Computed values

## ReMo₂Mn (F4̄3m)
MACE-MPA-0 (machine-learned potential) results
remark: not the ground state
lowest optical phonon at the zone centre (negative if imaginary): 149.6 cm⁻¹

## K₂HgBr₂Cl₂ (C2/m)
r2SCAN+D3(BJ)-ATM results
remark: doubtful: it includes the strain energy of another functional's geometry
energy of mixing from K2HgCl4 and K2HgBr4 in the C2/m structure: 2.770 meV/atom

## wolframite-type InVO₄ (P2/c)
evGW0@r2SCAN results
computed smallest direct gap: 3.428 eV

## RuGa₃ (P4₂/mnm)
r2SCAN results
volume: 17.5 Å³ per atom
observed: volume = 17.56 Å³/atom (diffraction)